{"compound": "tetragonal Mn2Fe5Co", "space_group": "#107", "method": "HSE06", "theoretical bandgap [eV]": 0.00}
{"compound": "SnWMoS6", "system": "neutral S vacancy (V_S) (next to 1 Mo and 2 Sn) in a sheet, 27-atom supercell", "method": "HSE06", "remark": "doubtful", "work function [eV]": 5.25}
{"compound": "perovskite TmMnO3", "method": "HSE06", "largest single-site spin moment (m_max) [μ_B]": 3.385, "experiment": "ordered moment = 3.75 μB (for Mn, at 2 K, by neutron diffraction, on a powder)"}
{"compound": "hexagonal BaCuSn", "space_group": "#187", "system": "neutral antisite Cu on the Sn sublattice (Cu_Sn), 24-site supercell, all Δμ = 0 relative to the elemental phases", "method": "PBEsol", "formation energy E_f [eV]": 1.63}